Computed values

ScInN2 (R-3m), -3% uniaxial strain along [0001] by optB88-vdW → strain energy 10.55 meV per atom, longitudinal stress in uniaxial tension (+) or compression (−) -9.021 GPa
wurtzite ZnS (P63mc) by PET-OMAD-S (machine-learned potential) (remark: without LO-TO splitting) → highest-frequency Γ mode without LO–TO splitting 337 cm^-1; vs measured: ZnS (F-43m): highest zone-centre phonon 277 cm⁻¹ (Raman scattering at room temperature)
BaCaTi2O6 (Imm2) by DFT (PBEsol) → electron effective mass 0.87 m_e
ordered Ga1.5Al0.5O3 (Cm, no. 8), sheared by +3% between the [100] and [010] axes by HSE06@PBE → calculated minimum direct energy gap 4.186 eV; vs measured: Ga1.5Al0.5O3 (alloy, monoclinic beta, C2/m): band gap 5.15 eV (film, XPS energy loss onset)
cubic germanium monoselenide by r2SCAN+SOC → V/N 22.2 Å³ per atom; vs measured: GeSe (Pnma): volume 22.57 Å³/atom (diffraction)
HFeO2 (Cm, no. 8) by DFT (PBEsol) → mean distance d_avg of the 6 nearest atoms from the Fe site 2.014 Å
TiRuP (P-62m, no. 189), at the lattice parameters of ScRuP by DFT (PBEsol) → mean NN distance 2.512 Å, mean distance d_avg of the 11 nearest atoms from the Ti site 2.800 Å
BiSbTe2 (P3m1, no. 156), -1.2% uniaxial strain parallel to [1-100] by MACE-MPA-0+D3(BJ) (machine-learned potential) → V/N 33.1 Å³ per atom